In experiments on AlMn2B2 (Cmmm), the ordered moment is 0.71 μB (for Mn, 1.6 K, neutron powder diffraction). We ran DFT-PBE on AlMn2B2 MAB phase in #65 and found that its electronic DOS in a window of about ±0.4 eV centered on the Fermi energy is 0.581 states/eV per atom, its spin polarization near the Fermi level is 16.57 % and its max. atomic spin moment ms is 0.338 Bohr magnetons.
We ran DFT-PBE on hcp Cs and found that its electronic DOS in a window of about ±0.4 eV centered on the Fermi energy is 1.226 states/eV per atom.
We ran DFT-r2SCAN on Zr2Hf2N3 in #160 (under -0.8% of biaxial strain in the (0001) plane (on the ordered crystal's own axes)) (remark: doubtful: the average over energy may be far from the value at the Fermi level itself, and can even change the other way) and found that its electronic DOS in a window of about ±0.4 eV centered on the Fermi energy is 0.419 states/eV per atom.
We ran DFT-PBE on a neutral Ta-on-Al antisite in HfTaAlC in P-3m1 (32-atom cell) and found that its electronic DOS in a window of about ±0.4 eV centered on the Fermi energy is 0.413 states/eV per atom.
We ran DFT-PBEsol on Zr2HfN3 in #8 and found that its electronic DOS in a window of about ±0.4 eV centered on the Fermi energy is 0.253 states/eV per atom.
When a neutral Mo-on-Ti antisite in TiMoS4 in P-6m2 (24-atom cell) is calculated with r2SCAN+rVV10, the electronic DOS in a window of about ±0.4 eV centered on the Fermi energy is 0.314 states/eV per atom.
We ran DFT (LDA) on Sn substituting for Sb in sudburyite (PdSb) in P63/mmc (1 in 16) and found that its electronic DOS in a window of about ±0.4 eV centered on the Fermi energy is 0.426 states/eV per atom.
When N substituting for O in delafossite PdCoO2 in R-3m (25% N) is calculated with WC (remark: doubtful), the electronic DOS in a window of about ±0.4 eV centered on the Fermi energy is 0.608 states/eV per atom and the spin polarization near the Fermi level is -20.72 %.